DFT results

| Compound | Symmetry | System | Method | Remark | Result | lab value |
|---|---|---|---|---|---|---|
| zinc phosphide | Ia-3 | point defect Sn_P (site 1 of 2), 1 in 16 | PBEsol+D3 | doubtful: it includes the strain energy of another functional's geometry | substitution energy 1.75 eV | - |
| silver arsenide | P63cm | neutral point defect V_As, 24-atom cell | PBEsol | - | mean outward shift of the defect site's first shell of neighbours -0.156 Å; largest shift of a host atom 0.575 Å | - |
| AgAl4 (10-11) surface | R-3m | 7.5 Å film | vdW-DF2 | doubtful | density of states within about 0.2 eV of the Fermi level 0.309 states/eV per atom | - |
| M'-type yttrium tantalate | - | - | PBE | - | volume 12.6 Å³/atom | volume = 12.22 Å³/atom (diffraction) |
| C54 titanium disilicide | - | point defect Ga_Si, 4.17% Ga | PBEsol | - | lattice constant a 4.770 Å; lattice constant b 8.193 Å; lattice constant c 8.525 Å; mean distance from the doped site to its 10 nearest neighbours 2.679 Å; change in volume per atom 0.662 % | - |
| stishovite (SiO2) | P42/mnm | Sb substituting for Si, 1 in 8 | LAK | doubtful: it includes the strain energy of another functional's geometry | substitution energy 7.85 eV | - |
| ordered Sn0.25Ge0.375Si0.375 | P3m1 | - | GFN1-xTB (tight binding) | - | bulk modulus 69 GPa | - |
| Ga3Se2S | - | 2D form | PBE | - | calculated band gap 1.96 eV | - |
| BiSbTe3 | - | 2D form | PBE | - | electron affinity 4.48 eV | - |
| ordered Ge0.75Si0.25O2 | C2 | - | MACE-MPA-0 (machine-learned potential) | - | volume 15.9 Å³/atom | - |
| arsenopyrite-type RuSbS (001) surface | - | 5.7 Å film | PBEsol | - | work function 4.63 eV | - |
| Hf2ZrS6 | C2/m | 2D form, 1 layer | PET-OMat-S+D3(BJ) (machine-learned potential) | - | energy of formation -1.60 eV/atom | - |
| cuprite (cuprous oxide) | - | neutral point defect V_O, 24-atom cell | r²SCAN+D3(BJ) | - | calculated widest gap near the Fermi level 1.173 eV; calculated gap between filled and empty levels 1.173 eV | undoped Cu2O (cuprite, Pn-3m): band gap = 2.2 eV |
| Al5PAs4 | R3m | - | MACE-MPA-0 (machine-learned potential) | - | lowest optical phonon at the zone centre (negative if imaginary) 54.21 cm⁻¹ | - |
| Fe4Co | I4/m | - | BLYP | - | density of states within about 0.2 eV of the Fermi level 0.523 states/eV per atom; spin polarisation near the Fermi level -8.14 %; largest spin moment on one atom 2.538 μB | - |
| Zr10Al6O | P-31m | neutral point defect V_Zr (site 3 of 3), 34-atom cell, from the pure elements | PBEsol | doubtful: it includes the strain energy of another functional's geometry | defect formation energy 2.49 eV | - |